First-principles data

| Compound | Space group | Functional | Remark | Result | measured |
|---|---|---|---|---|---|
| Ba3NiO4 | R-3 | DFT-HSE06 | with a line 74% as strong at 584 cm⁻¹ | position of the strongest Raman peak (HSE06) 109 cm⁻¹ | - |
| MoSe2 | P63/mmc | HSE06+D3 | - | position of the strongest Raman peak (HSE06) 264 cm⁻¹; HSE06 Raman efficiency of the most intense line above 50 cm⁻¹ 6840.0 10⁻⁹ per cm and steradian; sum of HSE06 scattering efficiencies of all Raman peaks above 50 cm⁻¹ excluding longitudinal optical phonons 8414.0 10⁻⁹ per cm and steradian; fraction of the total integrated Raman intensity in the strongest peak (HSE06) 81 %; ω_max(Γ) in HSE06 without LO-TO splitting 379 cm⁻¹ | MoSe2 (2H, P63/mmc): highest zone-centre phonon 353 cm⁻¹ (few layers, film, 2 layers, 300 K, confocal Raman) |
| Sr(NO₃)₂ (strontium dinitrate) | Pa3̄, #205 | DFT-HSE06 | with a line 71% as strong at 1133 cm⁻¹ | position of the strongest Raman peak (HSE06) 186 cm⁻¹ | - |
| FeN (iron mononitride) | P6₃mc, #186 | DFT-HSE06 | - | position of the strongest Raman peak (HSE06) 530 cm⁻¹; HSE06 Raman efficiency of the most intense line above 50 cm⁻¹ 3040.5 10⁻⁹ per cm and steradian; sum of HSE06 scattering efficiencies of all Raman peaks above 50 cm⁻¹ excluding longitudinal optical phonons 5273.9 10⁻⁹ per cm and steradian; fraction of the total integrated Raman intensity in the strongest peak (HSE06) 58 %; ω_max(Γ) in HSE06 without LO-TO splitting 635 cm⁻¹ | - |